We ran r²SCAN on hexagonal As3 O1 Se3 (space group P63/m, hexagonal) and found that its mass density is 5.082 g/cm3, its mean distance to the closest neighbouring atom is 2.160 Å, its length of lattice vector a is 7.989 Å, its length of lattice vector c is 5.647 Å and its average distance from the As site to its first coordination shell is 1.961 Å.
When hexagonal Fe2 Ga1 La1 (space group P63/mmc, hexagonal) (spins alternating (11-20) planes) is calculated with GGA-PBEsol, the mass density is 7.278 g/cm3 and the mean distance to the closest neighbouring atom is 2.443 Å.
When monoclinic Al3 Co1 Ga1 Ru1 Sc3 (space group Pm, monoclinic) (Pm order with 33% unlike pairs) is calculated with r²SCAN, the mass density is 4.917 g/cm3, the mean distance to the closest neighbouring atom is 2.594 Å, the length of lattice vector a is 7.359 Å, the b lattice parameter is 6.394 Å, the length of lattice vector c is 7.368 Å and the conventional-cell β is 119.8 deg.
When Cu2PbS2Te (space group Imm2) is calculated with GGA-PBEsol, the mass density is 6.369 g/cm3, the mean distance to the closest neighbouring atom is 2.380 Å, the length of lattice vector a is 3.898 Å, the b lattice parameter is 13.45 Å, the length of lattice vector c is 5.233 Å and the average Pb-site bond length (2 nearest neighbors) is 2.819 Å.
We ran r²SCAN on orthorhombic Cd1 Cu2 O3 (space group Cmmm, orthorhombic) and found that its mass density is 6.872 g/cm3, its mean distance to the closest neighbouring atom is 1.990 Å, its length of lattice vector a is 3.869 Å, its b lattice parameter is 11.37 Å, its length of lattice vector c is 3.159 Å and its average Cd-site bond length (8 nearest neighbors) is 2.479 Å.
We ran r²SCAN on orthorhombic Cd1 Cu2 Se4 Si1 (space group Ama2, orthorhombic) and found that its mass density is 5.300 g/cm3, its mean distance to the closest neighbouring atom is 2.368 Å, its length of lattice vector a is 8.285 Å, its b lattice parameter is 7.937 Å, its length of lattice vector c is 11.12 Å and its average distance from the Se site to its first coordination shell is 2.439 Å.
We ran r²SCAN on tetragonal As1 Cu1 N2 (space group I-42d, tetragonal) and found that its mass density is 6.201 g/cm3, its mean distance to the closest neighbouring atom is 1.883 Å, its length of lattice vector a is 4.604 Å, its length of lattice vector c is 8.413 Å and its average As-site bond length (4 nearest neighbors) is 1.820 Å.
We ran r²SCAN on Ti6Co5Ir (space group Immm) and found that its mass density is 7.845 g/cm3, its mean distance to the closest neighbouring atom is 2.586 Å, its length of lattice vector a is 4.259 Å, its b lattice parameter is 6.017 Å, its length of lattice vector c is 12.79 Å and its average Ir-site bond length (8 nearest neighbors) is 2.639 Å.
We ran r²SCAN on orthorhombic Ba1 Hf2 O6 Pb1 (space group Pmm2, orthorhombic) and found that its mass density is 9.256 g/cm3, its mean distance to the closest neighbouring atom is 2.185 Å, its length of lattice vector a is 4.149 Å, its b lattice parameter is 8.288 Å, its length of lattice vector c is 4.160 Å and its average Hf-site bond length (6 nearest neighbors) is 2.079 Å.
We ran GGA-PBEsol on LaCr7O12 (space group Im-3) and found that its mass density is 5.809 g/cm3, its mean distance to the closest neighbouring atom is 1.975 Å, its length of lattice vector a is 7.351 Å and its average distance from the Cr site to its first coordination shell is 1.949 Å.
When hexagonal Bi2 Nb3 V1 Zr3 (space group P-62m, hexagonal) is calculated with r²SCAN, the mass density is 9.004 g/cm3, the mean distance to the closest neighbouring atom is 2.821 Å, the length of lattice vector a is 7.777 Å, the length of lattice vector c is 3.596 Å and the average Nb-site bond length (2 nearest neighbors) is 2.598 Å.
When tetragonal Ge4 S1 Se1 Te2 (space group P-4m2, tetragonal) is calculated with GGA-PBEsol, the mass density is 5.533 g/cm3, the mean distance to the closest neighbouring atom is 2.638 Å, the length of lattice vector a is 5.028 Å, the length of lattice vector c is 7.796 Å and the average Ge-site bond length (4 nearest neighbors) is 2.740 Å.
Measurements on SnO2 (P42/mnm) find a density of 7 g/cm³ (cassiterite, synthetic) and a = 4.736, c = 3.187 Å (diffraction). We ran HSE on rutile SnO2 (space group P42/mnm, tetragonal) and found that its mass density is 6.922 g/cm3, its mean distance to the closest neighbouring atom is 2.060 Å, its length of lattice vector a is 4.759 Å, its length of lattice vector c is 3.193 Å and its d_min(Sn–any atom) is 2.060 Å.
We ran r²SCAN on Li2CaAg2P2 (space group R-3m) and found that its mass density is 4.509 g/cm3, its mean distance to the closest neighbouring atom is 2.603 Å, its length of lattice vector a is 4.313 Å, its length of lattice vector c is 22.74 Å and its average P-site bond length (10 nearest neighbors) is 2.784 Å.
We ran r²SCAN on Cu2Al9 (space group P21/c) and found that its mass density is 3.615 g/cm3, its mean distance to the closest neighbouring atom is 2.489 Å, its length of lattice vector a is 6.159 Å, its b lattice parameter is 6.269 Å, its length of lattice vector c is 8.887 Å and its conventional-cell β is 97.86 deg.
We ran r²SCAN on orthorhombic Co1 Mo4 Ni1 Pt2 (space group Amm2, orthorhombic) and found that its mass density is 13.11 g/cm3, its mean distance to the closest neighbouring atom is 2.667 Å, its length of lattice vector a is 4.406 Å, its b lattice parameter is 5.425 Å, its length of lattice vector c is 9.448 Å and its average Co-site bond length (12 nearest neighbors) is 2.704 Å.